At the r2SCAN+rVV10 level, C14H12F2MgO6 (P21/c, monoclinic) shows a heat of formation of -0.67 eV atom⁻¹.
According to DFT (r2SCAN), Hf2AgIn (P4/mmm, tetragonal) has a heat of formation of -0.09 eV atom⁻¹.
At the DFT (r2SCAN) level, C49-TiSi2 (remark: metallic, and in good metals electrons carry most of the heat) shows a κel at 300 K from the Wiedemann–Franz relation of 43 W/m·K, a K/G of 1.17, a speed of longitudinal sound waves of 8.44 km/s, a S-wave velocity VS of 5.33 km/s, a mean sound velocity vm of 5.87 km/s, a Debye temperature of 722 K and a κ_min of 1.8 W/m·K. Experiment gives TiSi2 (Fddd) a longitudinal speed of sound of 8.629 km/s (single crystal, Hill average of Nakamura's measured single-crystal elastic constants), a transverse speed of sound of 5.345 km/s (single crystal, Hill average of Nakamura's measured single-crystal elastic constants), a mean speed of sound of 5.894 km/s (single crystal, Hill average of Nakamura's measured single-crystal elastic constants) and a Debye temperature of 727 K (single crystal, from elastic constants, Hill average of Nakamura's measured single-crystal elastic constants).
According to DFT (r2SCAN), TmMoO4Br (P-1, triclinic) has a K/G of 2.15, a speed of longitudinal sound waves of 4.18 km/s, a S-wave velocity VS of 2.24 km/s, a mean sound velocity vm of 2.50 km/s, a Debye temperature of 288 K and a κ_min of 0.72 W/m·K.
According to r2SCAN+rVV10, Y8SnBi3Te4 (R-3m, rhombohedral) has a reflectance at 450 nm of 34 %, a reflectance at 550 nm of 35 %, a reflectance at 633 nm of 33 % and a reflectance at 650 nm of 33 %.
According to DFT (r2SCAN), LaTiTaIr2 (I-4m2, tetragonal) has a bulk elastic modulus of 155 GPa.
At the DFT (r2SCAN) level, Sr2CaZn3Sn4 (P-4m2, tetragonal) shows a Sr 4d partial density of states at the Fermi level per eV per Sr atom of 0.17, a Ca 3d partial density of states at the Fermi level per eV per Ca atom of 0.13, a Zn 3d partial density of states at the Fermi level per eV per Zn atom of 0.007, a Sn 5s partial density of states at the Fermi level per eV per Sn atom of 0.043 and a Sn 5p partial density of states at the Fermi level per eV per Sn atom of 0.29.
At the DFT (r2SCAN) level, Ca3Sc2NpN6 (C2/m) shows an electron m* at 2° relative to the a–b plane normal of 1.6 m_e, a me* at 2° from a of 3.1 m_e and an electron m* (∥ b) of 4.8 m_e.
According to r2SCAN+rVV10, CsHgTe2 (Cccm, orthorhombic) has a real part ε1 of the complex permittivity for 633 nm light of 7.0 and an imaginary part of the dielectric constant at a wavelength of 633 nm of 3.5.
According to hybrid DFT (HSE06), C28H22N4 (P-1, triclinic) has a calculated energy band gap of 2.59 eV.
At the r2SCAN+rVV10 level, CdThI6 (P-31m, trigonal) shows an occupied I 5p band center relative to the valence band maximum of -1.41 eV.
According to DFT (r2SCAN), BaPd2Sn5 (Immm, orthorhombic) (remark: elastically unstable) has a C11 of 78.7 GPa, a C12 of 52.3 GPa, a C13 of 41.9 GPa, a C22 of 94.9 GPa, a C23 of 51.6 GPa and a C33 of 54.5 GPa.
According to DFT (r2SCAN), RhPd4Pt5 (P4/mmm, tetragonal) has a heat of formation of -0.04 eV atom⁻¹.
At the DFT (r2SCAN) level, YMg4Cu (Cmmm) shows an electronic density of states at the Fermi level N(EF) of 0.49 per eV per atom.
According to DFT (r2SCAN), CoNiCu2 (R3m) has a L* of 85, a CIE a* of 1, a CIELAB yellow-blue coordinate b* of 4 and a CIELAB chroma C* of 5.
According to DFT (r2SCAN), Ba3Pb(SO4)4 (Pm) has an electron m* (∥ b) of 1.1 m_e and an electron mass parallel to the c-axis of 17 m_e.